Calculated properties

| compound | symmetry | case | theory | remark | calculated minimum direct band gap [eV] | measured |
|---|---|---|---|---|---|---|
| HfTiO4 | I41md | +2.25% biaxial strain in the (001) plane | GW (G₀W₀@PBE) | - | 4.083 | - |
| ZnCd3Se4 | I-42m | -2.4% uniaxial strain along [110] | PBE+D3(BJ) | - | 0.658 | - |
| monoclinic LiYO2 | P21/c | +2.4% biaxial strain in the (001) plane | HSE06@PBE | - | 5.588 | - |
| ZrGeTe4 | Cmc21 | +1.5% shear strain between [100] and [001] | LDA | doubtful: the gap is so narrow that the bands may be crossed or inverted | 0.214 | - |
| WMoTe4 | - | ultrathin sheet | HSEsol | - | 1.613 | - |
| BaSr2Sn3O9 | P4/mmm | +2.4% uniaxial strain along [110], other dimensions held | r²SCAN | - | 2.255 | - |
| β-GaSe | P63/mmc | +2.4% biaxial strain in the (0001) plane, other dimensions held | PBE+D3(BJ) | - | 0.395 | unstrained GaSe (P63/mmc): smallest direct gap 1.97 eV (powder, diffuse reflectance) |
| Al4SbAs3 | P-43m | +0.75% biaxial strain in the (001) plane | HSE06@PBE | - | 1.283 | - |
| GeSiO4 | Cmmm | on the lattice of TiSiO4 | PBE | - | 2.168 | - |
| Cs2LiSbI6 | Fm-3m | at 6 GPa | PBE | - | 2.291 | - |
| Ba2SrP2O8 | R-3m | - | LDA | - | 5.476 | - |
| WSeS | - | sheet | HSEsol | - | 2.379 | - |
| HfGeO4 | Cmmm | - | PBEsol | - | 1.497 | - |
| cubic CsPbBr3 | Pm-3m | +2.4% uniaxial strain along [110], other dimensions held | PBE | - | 1.812 | - |
| BaFCl | F-43m | at 8 GPa | r²SCAN | - | 7.208 | - |
| In2Au2O3Se3 | C2 | - | PBEsol | - | 0.612 | - |
| AlNbO4 | P-4m2 | - | GW (G₀W₀@PBEsol) | - | 3.575 | - |
| γ-Si3N4 | Fd-3m | +0.5% biaxial strain in the (001) plane | GFN1-xTB (tight binding) | - | 4.453 | unstrained Si3N4 (γ, spinel, Fd-3m): band gap 5.05 eV |
| In2GaAlO6 | P-6m2 | - | r²SCAN | - | 2.780 | - |
| InGa2Al2P5 | Imm2 | -3.6% biaxial strain in the (010) plane | LDA | - | 0.660 | - |
| zinc-blende SnC | F-43m | -1.6% uniaxial strain along [110] | r²SCAN | - | 0.994 | - |
| half-Heusler ScNiSb | F-43m | - | LDA | - | 1.213 | - |
| PbTiO3 | Amm2 | - | r²SCAN | - | 2.708 | - |
| double perovskite MgLa2TiO6 | - | +0.8% uniaxial strain along [100] | LDA | - | 3.262 | - |
| GaAlN2 | I41/amd | - | PBE0@PBE | - | 4.179 | - |
| w-AlN | - | +1.5% biaxial strain in the (0001) plane | PBEsol | - | 3.773 | unstrained AlN (wurtzite, P63mc): band gap 6.2 eV (300 K, direct) |
| Pb2SnHg2S5 | R3m | - | PBEsol | doubtful: the gap is so narrow that the bands may be crossed or inverted | 0.496 | - |
| Ga5AlN6 | R3 | +1% uniaxial strain along [0001], other dimensions held | PBEsol | - | 2.159 | - |
| SrScCuS3 | Cmcm | on the lattice of SrLuCuS3 | HSEsol | - | 2.131 | - |
| CaNb2O6 | R3 | - | HSE06@PBE | - | 5.161 | - |
| WMoSe2Te2 | Cm | +2.4% uniaxial strain along [010] | HSE06@PBE | - | 1.449 | - |
| CuGaTi2O6 | R3 | - | PBE | - | 1.002 | - |